Simulation summary

Cd4 S4 Se1 Zn1(11-20) surface (#160), 6.1 Å thick by r2SCAN+D4 -> IP 6.05 eV
Co2 Ge2 Ni1 Pd1 (#156), Fe(Ni) center, 1 out of 6 by PBEsol -> a 3.999 angstrom, lattice constant c 5.217 angstrom, average distance from the dopant site to its 11 nearest neighbors 2.550 angstrom, ΔV/V (per-atom volumes) 0.029 %
Pt1 Te1 (#166), Re(Pt) center, 1 out of 14 by r²SCAN -> D(E) averaged from about 0.4 eV below to about 0.4 eV above E_F 0.454 states/eV per atom
Au7AgIn2Sb2 (C2/m), P substituting for Sb, 1 in 4 by GAM (remark: doubtful: it includes the strain energy of another functional's geometry) -> substitution energy E_sub 1.37 eV
C1 N2 V1 W2(11-20) surface (#187), 5.7 Å thick by r²SCAN -> avg. NN distance r_NN 2.022 angstrom, separation of the film's two opposite outermost atomic planes 4.165 angstrom, shortest interatomic distance 1.917 angstrom
Al3 As1 Ga1 P3 (#8) by SCAN+rVV10 -> computed largest energy gap near the Fermi level 1.729 eV, computed occupied-unoccupied gap 1.729 eV
I1 O3 Rb1 (#160), Ba(Rb) center, 25% Ba-doped by WC -> computed largest energy gap near the Fermi level 2.268 eV, computed occupied-unoccupied gap 0.000 eV; vs observed: undoped I1 O3 Rb1 (R3m): optical gap 4.0 eV (at an unstated temperature)
Co13 V3 (#38), neutral v(Co) center (site 6 of 7), 32-atom host supercell by PBEsol (remark: doubtful) -> D(E) averaged from about 0.4 eV below to about 0.4 eV above E_F 1.299 states/eV per atom, spin polarization ratio near the Fermi energy -26.77 %, cell spin magnetic moment 19.56 Bohr magnetons, largest single-site spin moment (m_max) 1.426 Bohr magnetons
GaPb7S4Te4 (P1), far pair by PBEsol -> shortest Ga–Ga distance 5.049 angstrom
Co1 Ni7 (#187), Al(Ni) center (site 1 of 3), 1 out of 21 by HSE06 (remark: doubtful: it includes the strain energy of another functional's geometry) -> substitution energy E_sub -3.25 eV
Mn2 Ti3 Zr1 (#123), Co(Mn) center, 25% Co-doped by MVS -> D(E) averaged from about 0.4 eV below to about 0.4 eV above E_F 0.966 states/eV per atom
Ga1 In1 S1 Te1 (#6) by HSE06 -> computed largest energy gap near the Fermi level 1.437 eV, computed occupied-unoccupied gap 1.437 eV
RhAuCu14 (Amm2), neutral Cu vacancy (site 7 of 7), 48-atom cell by r²SCAN -> avg. 1NN radial relaxation around the defect (+ outward, − inward) -0.023 angstrom, greatest distance moved by any host atom 0.092 angstrom
Al4 Ir7 Ru1 Ti4 (#141), far configuration by r²SCAN -> D(E) averaged from about 0.4 eV below to about 0.4 eV above E_F 0.275 states/eV per atom, pair interaction energy E_int (negative values indicate attraction) 0.029 eV
zinc-blende BeS (#216), Sn(S) center, 1 out of 16 by PBEsol -> computed largest energy gap near the Fermi level 1.439 eV, computed occupied-unoccupied gap 0.000 eV; vs observed: undoped BeS (F-43m): band gap 5.5 eV
Si1 Te2 (#15), Nb(Si) center, 1 out of 12 by DD-RSH-CAM -> computed largest energy gap near the Fermi level 1.121 eV, computed occupied-unoccupied gap 1.121 eV, cell spin magnetic moment 1 Bohr magnetons, largest single-site spin moment (m_max) 0.870 Bohr magnetons
Ge2 Ir2 Th1 (#129), neutral V(Th) center, 40-atom supercell, elemental reference states by r²SCAN -> defect formation energy 4.75 eV
Er1 Na1 O2 (#166) by PBEsol -> largest single-site spin moment (m_max) 2.862 Bohr magnetons
Hf1 In2 Ti1 Zr8 (#12) by HSE06 -> D(E) averaged from about 0.4 eV below to about 0.4 eV above E_F 0.894 states/eV per atom, ΔE_mix vs. Cmmm HfZr₄In and Cmmm TiZr₄In 2.539 meV atom⁻¹
Pd1 Zn2 Zr3 (#123) by HISS -> D(E) averaged from about 0.2 eV below to about 0.2 eV above E_F 0.664 states/eV per atom
OsOF3 (Cmcm), sheet, 2 layers by rVV10 -> computed bandgap 0.00 eV
Hf1 Nb2 Sn2 Zr1 (#107), neutral V(Hf) center, 30-atom supercell, elemental reference states by N12 (remark: doubtful: it includes the strain energy of another functional's geometry) -> defect formation energy 3.30 eV
SnGeSe3 (P-31m), Al substituting for Sn, 1 in 6 by MS-B86bl -> D(E) averaged from about 0.4 eV below to about 0.4 eV above E_F 0.297 states/eV per atom
Co5 Fe1 (#189), Ru(Fe) center, 1 out of 6 by r²SCAN -> D(E) averaged from about 0.4 eV below to about 0.4 eV above E_F 0.957 states/eV per atom, spin polarization ratio near the Fermi energy -68.99 %, largest single-site spin moment (m_max) 2.855 Bohr magnetons